{"compound": "ulexite (NaCaB₅O₆(OH)₆·5H₂O)", "method": "vdW-DF3-opt2", "lattice constant a [Å]": 6.577, "lattice constant b [Å]": 8.674, "lattice constant c [Å]": 12.732, "cell angle α [degrees]": 105.22, "cell angle β [degrees]": 90.57, "cell angle γ [degrees]": 108.17}
{"compound": "Tl₄Nb₂S₁₁", "space_group": "No. 2", "method": "revPBE+D3", "remark": "D3 may have made this false; it relaxed far from the starting structure", "lattice constant a [Å]": 8.550, "lattice constant b [Å]": 8.727, "lattice constant c [Å]": 13.554, "cell angle α [degrees]": 69.77, "cell angle β [degrees]": 87.26, "cell angle γ [degrees]": 85.18}
{"compound": "ilmenite-type NaBiO₃", "method": "vdW-DF3-opt2", "lattice constant a [Å]": 5.633, "lattice constant c [Å]": 15.864, "observed": "a = 5.56, c = 16.02 Å (diffraction)"}
{"compound": "HoAu₃", "space_group": "No. 59", "method": "LAK", "lattice constant a [Å]": 5.071, "lattice constant b [Å]": 6.452, "lattice constant c [Å]": 5.181, "observed": "a = 4.966, b = 6.06, c = 5.086 Å (diffraction, on the paper's own axes)"}
{"compound": "monoclinic Sm₂O₃", "method": "r2SCAN+D3", "lattice constant a [Å]": 14.159, "lattice constant b [Å]": 3.608, "lattice constant c [Å]": 8.830, "cell angle β [degrees]": 99.79, "observed": "a = 14.16, b = 3.621, c = 8.84 Å (powder X-ray diffraction, on the paper's own axes)"}
{"compound": "hexagonal La₂O₃", "method": "optB86b-vdW", "lattice constant a [Å]": 3.926, "lattice constant c [Å]": 6.081, "observed": "a = 3.937, c = 6.132 Å (P-3m1 lanthanum oxide, powder XRD)"}
{"compound": "Ba4Ga4SnSe12", "space_group": "P-421c", "method": "revPBE", "lattice constant a [Å]": 14.120, "lattice constant c [Å]": 6.634, "observed": "a = 13.607, c = 6.51 Å (tetragonal)"}
{"compound": "LaPdBi", "space_group": "F-43m", "method": "AM05", "lattice constant a [Å]": 6.846, "observed": "a = 6.82 Å"}
{"compound": "CsPbI₂Br", "space_group": "No. 62", "method": "DFT (PBEsol)", "lattice constant a [Å]": 8.930, "lattice constant c [Å]": 8.514}
{"compound": "ZrSeS", "space_group": "No. 156", "method": "DFT-LDA", "lattice constant a [Å]": 3.646, "lattice constant c [Å]": 5.817}
{"compound": "PtHg₂", "space_group": "No. 123", "method": "RPBE", "lattice constant a [Å]": 4.901, "lattice constant c [Å]": 2.994, "observed": "a = 4.675, c = 2.918 Å (PtHg2 type, tetragonal)"}
{"compound": "RbCu₂VS₄", "space_group": "No. 40", "method": "DFT (r2SCAN)", "lattice constant a [Å]": 7.420, "lattice constant b [Å]": 18.442, "lattice constant c [Å]": 5.402, "observed": "a = 7.382, b = 18.187, c = 5.413 Å (293 K, diffraction, on the paper's own axes)"}
{"compound": "YGa", "space_group": "Cmcm", "method": "MS2", "lattice constant a [Å]": 4.306, "lattice constant b [Å]": 10.857, "lattice constant c [Å]": 4.044, "observed": "a = 4.302, b = 10.86, c = 4.073 Å (on the paper's own axes)"}
{"compound": "Ru₂Si₃", "space_group": "No. 60", "method": "vdW-DF2", "lattice constant a [Å]": 11.452, "lattice constant b [Å]": 9.182, "lattice constant c [Å]": 5.711, "observed": "a = 10.991, b = 8.905, c = 5.495 Å (diffraction, on the paper's own axes)"}
{"compound": "Na₂Ga₂GeS₆", "space_group": "No. 43", "method": "HSEsol", "lattice constant a [Å]": 12.485, "lattice constant b [Å]": 22.431, "lattice constant c [Å]": 7.303, "observed": "a = 12.405, b = 22.73, c = 7.274 Å (293 K, diffraction, on the paper's own axes)"}
{"compound": "HgCr₂Se₄", "space_group": "No. 227", "method": "DFT (r2SCAN)", "lattice constant a [Å]": 10.829, "observed": "a = 10.753 Å (cubic)"}